First-principles data

According to TPSS, tetragonal LaYGa2O6 (space group P4/mmm, #123) (remark: doubtful) has a hole mass (harmonic mean over directions) of 0.850 m_e.
At the PBEsol level, β-AgI (space group P63mc, #186) (remark: without LO-TO splitting) shows a highest zone-center phonon of 124 cm-1. As measured, AgI (P63mc) has a highest zone-centre phonon of 112 cm⁻¹ (nanostructure, Raman scattering).
According to LDA, MgCu2-type ZrW2 (-1.2% biaxial strain in the (001) plane) has a density of states within about 0.2 eV of the Fermi level of 0.481 states/eV per atom.
At the r2SCAN level, alpha-Sn (space group Fd-3m, #227) shows a volume of 35 Å³/atom. Experiment gives it a volume of 34.19 Å³/atom (diffraction).
At the PBE+D3(BJ) level, rhombohedral AuAlBr4 (space group R-3m, #166) shows a density of states within about 0.2 eV of the Fermi level of 0.925 states/eV per atom.
According to PBEsol, orthorhombic CuSbS2 (space group Pnma, #62) (+0.5% uniaxial strain along [001]) has a lattice constant a of 6.005 Å, a lattice constant b of 3.758 Å, a lattice constant c of 14.21 Å, a density of 5.167 g/cm³, a mean distance to the nearest neighbour of 2.321 Å and a shortest distance from Cu to its first shell of neighbours of 2.258 Å. When CuSbS2 (Pnma) is measured, a = 6.016, b = 3.797, c = 14.499 Å (powder XRD, on the paper's own axes). When unstrained CuSbS2 (chalcostibite, Pnma) is measured, the density is 4.95 g/cm³.
At the PBE level, wurtzite AlN (space group P63mc) (+1.2% uniaxial strain along [0001]) shows a mean electronic relative permittivity of 4.541, a long-wavelength refractive index (mean over directions) of 2.131 and a birefringence (extraordinary less ordinary index) of 0.056. When unstrained AlN (P63mc) is measured, the electronic permittivity is 4.6. When unstrained AlN (wurtzite, P63mc) is measured, the refractive index is 2.15 (300 K, infrared).
At the rVV10 level, hexagonal WMoSe2Te2 (space group P-6m2, #187) (+0.75% uniaxial strain along [1-100]) shows a lattice constant a of 3.486 Å, a lattice constant c of 13.72 Å, a density of 8.006 g/cm³, a mean distance to the nearest neighbour of 2.671 Å, a shortest distance from W to its first shell of neighbours of 2.599 Å and a longest distance from W to its first shell of neighbours of 2.606 Å.
According to rev-vdW-DF2, orthorhombic Ti2CuAl (space group Cmmm, #65) (+2.4% uniaxial strain along [100]) has a density of states within about 0.2 eV of the Fermi level of 1.110 states/eV per atom and a mean Fermi velocity of 2.808 10⁵ m/s.
At the rSCAN level, Ga2Al2As3Sb (space group Pm) (remark: doubtful) shows a hole mass (harmonic mean over directions) of 0.306 m_e.
According to WC, trigonal GaBNP (space group P3m1, #156) has a formation energy of -0.4 eV/atom.
According to SevenNet-l3i5 (machine-learned potential), paraelectric LiTaO3 (remark: without LO-TO splitting) has a highest zone-center phonon of 886 cm-1.